DFT results

With LAK, we obtain for GGG (gadolinium gallium garnet) (structure relaxed at the r²SCAN level) a calculated E<sub>g</sub>^dir of 4.31 eV. Measurements on it find a band gap of 5.66 eV (single crystal, spectroscopic ellipsometry and transmittance).